zinc blende AlAs (under biaxial strain of -0.5% in the (001) plane) was studied in CHGNet 0.3.0 (machine-learned potential) (remark: without LO-TO splitting), where its maximum zone-center phonon frequency (no LO-TO splitting) equals 206 cm⁻¹. Experiment gives unstrained AlAs (zinc blende, F-43m) a highest zone-centre phonon of 363 cm⁻¹ (Raman).

Within DFT-PBE, 4H-Ge (under biaxial strain of +1.2% in the (0001) plane) (remark: without LO-TO splitting) is found to have a maximum zone-center phonon frequency (no LO-TO splitting) of 281 cm⁻¹. Experimentally, unstrained Ge (diamond, Fd-3m) has a highest zone-centre phonon of 300.6 cm⁻¹ (Raman).

Within PET-MAD-S 1.6 (machine-learned potential), tetragonal Al3As2Sb (I-4m2) (remark: without LO-TO splitting) is found to have a maximum zone-center phonon frequency (no LO-TO splitting) of 368 cm⁻¹.

AuGaS2 (P-3m1) was studied in PET-OMat-S (machine-learned potential) (remark: without LO-TO splitting), where its maximum zone-center phonon frequency (no LO-TO splitting) equals 228 cm⁻¹.

Within PET-OMat-S (machine-learned potential), YAu4Al8 (I4/mmm) (remark: without LO-TO splitting) is found to have a maximum zone-center phonon frequency (no LO-TO splitting) of 401 cm⁻¹.

Within DFT-PBE, tetragonal AlNbO4 (P-4m2) (remark: without LO-TO splitting) is found to have a maximum zone-center phonon frequency (no LO-TO splitting) of 709 cm⁻¹.

Within GFN1-xTB (tight binding), monoclinic Ti5CN4 (C2/m) (remark: without LO-TO splitting) is found to have a maximum zone-center phonon frequency (no LO-TO splitting) of 536 cm⁻¹.

Within DFT-PBE, MgZnSe2 (P4/mmm) (+2.25% shear strain between [110] and [001]) (remark: without LO-TO splitting) is found to have a maximum zone-center phonon frequency (no LO-TO splitting) of 215 cm⁻¹.

Within DFT-r2SCAN, W2MoSi6 (C222) (-2.4% biaxial strain in the (100) plane) (remark: without LO-TO splitting) is found to have a maximum zone-center phonon frequency (no LO-TO splitting) of 458 cm⁻¹.

Within DFT-PBEsol, rhombohedral InAlN2 (R-3m) (under biaxial strain of +1% in the (0001) plane) (remark: without LO-TO splitting) is found to have a maximum zone-center phonon frequency (no LO-TO splitting) of 594 cm⁻¹.

Within DFT-PBEsol, gamma-CuBr (F-43m) (remark: without LO-TO splitting) is found to have a maximum zone-center phonon frequency (no LO-TO splitting) of 145 cm⁻¹. Experimentally, it has a highest zone-centre phonon of 135 cm⁻¹ (77 K, inelastic neutron scattering).

Within DFT-PBEsol, anatase TiO2 (I41/amd) (+1% biaxial strain in the (001) plane) (remark: without LO-TO splitting) is found to have a maximum zone-center phonon frequency (no LO-TO splitting) of 595 cm⁻¹. When unstrained TiO2 (anatase, I41/amd) is measured, the highest zone-centre phonon is 639 cm⁻¹ (powder, Raman).

cubic Mg2Sn was studied in DFT-PBE (remark: without LO-TO splitting), where its maximum zone-center phonon frequency (no LO-TO splitting) equals 208 cm⁻¹. Measurements on it find a highest zone-centre phonon of 221 cm⁻¹ (antifluorite, ceramic, 300 K, Raman spectroscopy).

AlBNP (P-6m2) (-0.8% biaxial strain in the (0001) plane) was studied in PBE+D3(BJ) (remark: without LO-TO splitting), where its maximum zone-center phonon frequency (no LO-TO splitting) equals 1052 cm⁻¹.

h-BN (under +2.25% shear between [11-20] and [1-100]) was studied in optB88-vdW (remark: without LO-TO splitting), where its maximum zone-center phonon frequency (no LO-TO splitting) equals 1367 cm⁻¹. Experimentally, unstrained BN (hexagonal, AA' stacking, P63/mmc) has a highest zone-centre phonon of 1366 cm⁻¹ (Raman spectroscopy).

cubic Co2HgCd (Fm-3m) was studied in DFT-PBE (remark: not the ground state; without LO-TO splitting), where its maximum zone-center phonon frequency (no LO-TO splitting) equals 189 cm⁻¹.